Calculated properties

formula	space group	system	method	remark	calculated band-gap energy [eV]	experiment
MoIr	P4/mmm	-	revTPSS	-	0.00	MoIr (Pmma): band gap = 0 eV (a metal, no gap)
Ba3V2O8	R-3m	-	DFT-HSE06	-	5.49	optical gap = 4.0 eV (rhombohedral, fundamental absorption boundary, optical absorption)
CsSnFBr2	P21/m	-	HSE03+SOC	-	3.37	-
NiIr2	P-3m1	-	SCAN+rVV10	-	0.00	-
delafossite AgAlO2	R-3m	+2.4% biaxial strain in the (10-10) plane	DFT-r2SCAN	-	1.59	unstrained AgAlO2 (3-layer polytype, R-3m): band gap = 3.2 eV (powder, diffuse reflectance)
CrB-type vanadium monoboride	-	-	optB88-vdW	-	0.00	band gap = 0 eV (metallic, no gap)
TaRuIrAl	Pmmm	-	PBEsol+SOC	-	0.00	-
InGa3N3As	Cm	-	HISS	doubtful	0.33	-